Computed values

Bi6TeO12 [R-3], temperature: 900, carriers: electrons, doping: 19 by r2SCAN's bands with HSE06's correction to the gap (with spin-orbit coupling) => calculated band gap in the presence of spin-orbit coupling 3.37 eV
Co<sub>4</sub>Ge<sub>3</sub>Sb<sub>6</sub>Te<sub>3</sub> [R-3, rhombohedral], temperature: 300, carriers: electrons, doping: 19 by r2SCAN's bands with HSE06's correction to the gap (with spin-orbit coupling) => calculated band gap in the presence of spin-orbit coupling 0.94 eV
GaZnCd<sub>2</sub>Si<sub>2</sub>As<sub>5</sub>S [P1, triclinic] by HSEsol => calculated band gap in the presence of spin-orbit coupling 1.86 eV, formation energy with respect to competing phases 27 meV atom⁻¹
Y4CoSc3W4O24 [Cc] by HSE => calculated band gap in the presence of spin-orbit coupling 3.87 eV
Nb<sub>3</sub>TiHf<sub>2</sub>O<sub>9</sub>N<sub>3</sub> [P2<sub>1</sub>, monoclinic] by HSE => calculated band gap in the presence of spin-orbit coupling 3.56 eV, mass density 7.41 g/cm^3, formation energy with respect to competing phases 69 meV atom⁻¹
Ga<sub>4</sub>Ge<sub>3</sub>SiO<sub>8</sub>N<sub>4</sub> [P2, monoclinic], temperature: 300, bands: hse06, carriers: electrons, doping: 19 by derived from HSE06 and from r2SCAN's bands fitted to HSE06's (with spin-orbit coupling) => calculated band gap in the presence of spin-orbit coupling 4.01 eV
BaLi<sub>2</sub>GeSe<sub>4</sub> [I-42m, tetragonal], temperature: 300, bands: hse06, carriers: holes, doping: 19 by derived from HSE06 and from r2SCAN's bands fitted to HSE06's (with spin-orbit coupling) => calculated band gap in the presence of spin-orbit coupling 2.26 eV; vs expt.: band gap 2.4 eV (powder)
Bi<sub>2</sub>Ca<sub>2</sub>O<sub>7</sub> [Imma, orthorhombic], gap: HSE06, wavelength: 430, thickness: 400 by HSE06 (with r2SCAN's spin-orbit coupling added) => calculated band gap in the presence of spin-orbit coupling 1.92 eV, calculated lowest direct gap minus fundamental gap (SOC included) 0.00 eV